| Crystal | Space group | System | Method | Remark | Result | experiment |
|---|---|---|---|---|---|---|
| Heusler LiAg2Sn | Fm-3m | (1 1 0) slab, 6.9 Å film | DFT (PBE) | - | density of electronic states g(E) within roughly 0.2 eV on either side of the Fermi level 0.393 states/eV per atom | - |
| Hf3ZrSe8 | - | free-standing 2D crystal | r2SCAN meta-GGA | - | formation energy -1.55 eV per atom | - |
| TaNb2C3 | Immm | - | DFT (PBE) | - | density of electronic states g(E) within roughly 0.2 eV on either side of the Fermi level 0.338 states/eV per atom | - |
| 3C-GaP | - | - | GFN1-xTB (tight binding) | - | G_Hill 37.02 GPa; Young's modulus (Voigt–Reuss–Hill average) 94.25 GPa; elastic stiffness coefficient c11 104.3 GPa; elastic stiffness coefficient c12 51.71 GPa; elastic stiffness coefficient c44 46.52 GPa; Γ-point frequency of the computational cell's topmost phonon branch 314.7 1/cm | shear modulus = 55.3 GPa (isotropic average of measured elastic constants), Young's modulus = 142 GPa, C11 = 141.2 GPa (zincblende, single crystal, 300 K, n-type, 1-8e16 cm-3), C12 = 62.03 GPa, C44 = 71.6 GPa (zincblende) |
| Ti3W3Al2C4 | P-3m1 | - | SevenNet-0 (machine-learned potential) | - | incompressibility 176 GPa | - |
| D023 HfAl3 | I4/mmm | (1 0 0) slab, 9.8 Å film | DFT-LDA | - | work function φ 4.47 eV | - |
| BaSrHfZrO6 | Pmmm | - | PBE+D3(BJ) | - | Γ-point frequency of the computational cell's topmost phonon branch 793.7 1/cm | - |
| β-Li3PO4 | - | neutral Li vacancy (site 1 of 2), 32-atom cell | DFT (PBE) | - | net magnetic moment of the simulation cell (spin only) 1 μB; largest on-site spin moment 0.119 μB | - |
| Ga5AlN6 | P3m1 | Ge-for-Ga substitution (site 5 of 5), 1 in 20 | r²SCAN+rVV10 | doubtful | ΔE_sub 2.63 eV | - |
| Mo3Re | P4/mmm | - | r2SCAN meta-GGA | - | unit-cell parameter a 4.440 Å; c lattice constant 3.136 Å | - |
| SnCaZn2Hf4O12 | Immm | - | DFT (PBE) | doubtful | reciprocal of the direction-averaged inverse hole effective mass 2.551 m0 | - |
| L12 Pt3Zn | Pm-3m | Pd substituting for Pt, 1 in 24 | DFT (PBEsol) | - | unit-cell parameter a 3.874 Å; ⟨d⟩ from the doped site to its 12 NNs 2.736 Å; ΔV_atom/V_atom -0.094 % | - |